DFT results

* HfO₃Sr [Cmcm, orthorhombic], under biaxial strain of +1.5% in the (001) plane: DD-r²SCANH+SOC calculated band gap 5.67 eV; vs expt.: unstrained HfO3Sr (cubic perovskite, Pm-3m): band gap = 6.1 eV
* Ag₂S₃Si [Cc, monoclinic], ε = -3% along [010], all other strain components zero: HSE06 calculated band gap 2.56 eV
* Ga₃Ti₂Zn [R3̄m, rhombohedral]: LDA calculated band gap 0.00 eV
* Hg₂SeTe₃Zn₂ [P3m1, trigonal]: rSCAN calculated band gap 0.00 eV
* Al₆Fe₃HfTi₂ [Imm2, orthorhombic]: MS2 calculated band gap 0.58 eV
* HSi [R3̄m, rhombohedral]: PBE0 calculated band gap 3.57 eV
* Cs2SrMnI2Br4 [I4/mmm]: HSE06 calculated band gap 4.44 eV
* InPS₄ [I4̄, tetragonal], ε = +1.5% along [001], all other strain components zero: DD-RSH-CAM calculated band gap 4.02 eV; vs expt.: unstrained InPS4 (I-4): band gap = 3.44 eV
* cubic F₂Hg: TM calculated band gap 1.03 eV
* Ba₃Hf₂O₉Zr [P3̄m1, trigonal]: r²SCAN+rVV10 calculated band gap 4.01 eV
* CdMgTe₂ [P4/mmm, tetragonal]: HSE06 calculated band gap 0.00 eV
* CuS₃SnY [Ama2, orthorhombic]: HSE06 calculated band gap 2.00 eV
* TiV2Sn [Ama2]: HSE06 calculated band gap 0.00 eV
* Bi₂O₆SrTi [R3, rhombohedral], P = 4 GPa: GW (G0W0@HSE06) calculated band gap 4.10 eV
* AlGa₃P₂Sb₂ [P3m1, trigonal], in the Ga₃AlP₂As₂ lattice: HSE06 calculated band gap 0.48 eV
* CNNbTi [P2/m, monoclinic], in the VTiCN lattice: HISS calculated band gap 0.00 eV
* Se₆VZr₂ [P3̄1m, trigonal]: HSE12s (remark: doubtful: the run may have ended in a false, metastable or unconverged electronic or spin state) calculated band gap 0.00 eV
* Bi₂MgRb₂Sr [P4̄m2, tetragonal], in the Cs₂SrMgBi₂ lattice: PBE0 calculated band gap 1.41 eV
* NOSb [I2₁2₁2₁, orthorhombic]: HSE06 calculated band gap 2.55 eV
* AlB2-type B₂Zr, +1% biaxial strain parallel to (101̄0), zero out-of-plane strain: LDA calculated band gap 0.00 eV
* MgAuZn [Imma]: GGA-PBEsol calculated band gap 0.00 eV
* SrCa2Ga [P4/mmm]: GGA-PBEsol calculated band gap 0.00 eV
* Ru2Ge3 [P-4c2], -1.5% biaxial strain in the (001) plane: N12-SX calculated band gap 1.11 eV; vs expt.: unstrained Ru2Ge3 (tetragonal high-temperature phase, P-4c2): band gap = 0.34 eV (high-temperature phase, gap derived from resistivity, resistivity vs temperature)
* N₉Sb [R3̄, rhombohedral], P = 4 GPa: rVV10 calculated band gap 2.23 eV
* BaNbO₆ScSr [Cm, monoclinic], under biaxial strain of +0.5% in the (001) plane: GW (G0W0@HSE06) calculated band gap 4.91 eV
* GaO₂ScSe [P4mm, tetragonal]: GW (G0W0@HSE06) calculated band gap 3.16 eV
* HfGeSi2O8 [Immm]: MS0 calculated band gap 3.20 eV
* N₄Sc₂Ti₃ [P3̄m1, trigonal]: PBEsol+DMFT calculated band gap 0.00 eV
* AuBrO₂Sr₂ [R3̄m, rhombohedral], in the Ba₂AuO₂Br lattice: HSE06 calculated band gap 3.76 eV
* AsCa₂Na₂P [P4mm, tetragonal]: HSE06 calculated band gap 1.82 eV
* delafossite AgAlO₂ [R3̄m, rhombohedral]: TM calculated band gap 1.52 eV; vs expt.: band gap = 3.2 eV (3-layer polytype, powder, diffuse reflectance)
* MgTa2Sn [P4/mmm]: SCAN calculated band gap 0.00 eV